SrNi4CuSi3 [Cmcm, No. 63]
functional: r2SCAN
heat of formation: -0.5 eV atom⁻¹

SnGeS3 [P2_1/c, No. 14]
functional: HSE06
theoretical bandgap: 2.0 eV
measured: band gap 2.23 eV